DFT results

YNaSe2 (#166) was studied in HSEsol, where its theoretical band-gap energy equals 2.59 eV.
Within HSE06, SrNa2As2 (#139) is found to have a theoretical band-gap energy of 0.00 eV.
AuTeCl (#147) was studied in r2SCAN+D4, where its volumetric mass density equals 6.75 g/cm^3 and its ΔE vs. competing phases equals 43 meV atom⁻¹.
Within HSE06, CoSm2BaO5 (#71) (remark: 4f levels left out) is found to have a theoretical band-gap energy of 3.08 eV.
Within r2SCAN+U, Fe2NiNa3O6 (#12) is found to have a theoretical lowest direct bandgap of 0.80 eV.
Within r2SCAN+rVV10, Au2Se4O11 (#15) is found to have a volumetric mass density of 5.93 g/cm^3, a ΔE vs. competing phases of -17 meV atom⁻¹ and a cohesive energy per atom of 3.54 eV/atom.
Within HSE06, CuCsF3 (#140) is found to have a theoretical band-gap energy of 4.94 eV.
Within r2SCAN+U, CrTlRb2F6 (#225) is found to have a site magnetic moment (max.) of 2.41 Bohr magnetons, a volume magnetization μ_0M of 0.00 T and an energy of the lowest non-ferromagnetic order relative to the ferromagnetic state of 0.0 meV per magnetic atom.
Within PBE, zirconium(I) bromide (ZrBr) (#156) is found to have a volumetric mass density of 5.08 g/cm^3, a ΔE vs. competing phases of 40 meV atom⁻¹, a cohesive energy per atom of 4.76 eV/atom and a density of states at the Fermi energy of 0.49 per eV per atom.
AgIrO3 (Fd-3m) was studied in r²SCAN, where its site magnetic moment (max.) equals 0.50 Bohr magnetons, its volume magnetization μ_0M equals 0.00 T, its spin polarization ratio at the Fermi energy (absolute value) equals 0.0 % and its energy of the lowest non-ferromagnetic order relative to the ferromagnetic state equals -7 meV per magnetic atom.
Within r2SCAN+U+rVV10, VNaCs2Cl6 (#225) (remark: the magnetic order is undecided) is found to have a site magnetic moment (max.) of 1.75 Bohr magnetons, a volume magnetization μ_0M of 0.09 T and an energy of the lowest non-ferromagnetic order relative to the ferromagnetic state of 0.0 meV per magnetic atom.
Within r2SCAN+rVV10, NbTlRb2Se4 (#121) is found to have a volume per atom of 33.1 Å^3/atom.
As measured, CuInTe2 (I-42d) has a bulk modulus of 45 GPa (at room temperature). chalcopyrite copper indium ditelluride was studied in r²SCAN, where its bulk modulus equals 49 GPa.
Sn2SrSb2 (#166) was studied in r²SCAN, where its enthalpy of formation equals -0.50 eV/atom.
Within r2SCAN+rVV10, CaNa2Se2 (#46) is found to have an enthalpy of formation of -1.56 eV/atom.
RbSiBO4 (F-43m) was studied in PBE, where its enthalpy of formation equals -2.44 eV/atom.
Within r²SCAN, NiSc4As (#11) is found to have a magnetization M of 0.20 μB per atom.
Mo2FeCsO8 (#164) was studied in r2SCAN+U, where its volumetric mass density equals 3.71 g/cm^3 and its ΔE vs. competing phases equals -13 meV atom⁻¹.
Mn7Bi8 (P-3m1) (transition: Curie) was studied in PBE linear response, Monte Carlo, where its linear-response Curie temperature T_C equals 636 K.
double perovskite CrFeLa2O6 (#148) was studied in PBE, where its theoretical band-gap energy equals 0.45 eV.
BeTe (P42/mnm) was studied in r²SCAN, where its volume per atom equals 23.8 Å^3/atom.
Within PBEsol+DMFT at 600 K with U = 6 eV, lanthanum titanium trioxide (LaTiO3) (#167) (u: 6.0, double counting: following, kelvin: 600) is found to have a magnetic-ion PDOS normalized to the total DOS at the poorer DMFT gap edge (0 when the gap is absent or determined by a wide band) of 0.0 %.
LiBaVO4 (P63) was studied in HSE06, where its theoretical lowest direct bandgap equals 5.59 eV.
Cu3O4 (C2/m) was studied in HSE06, where its theoretical band-gap energy equals 0.00 eV.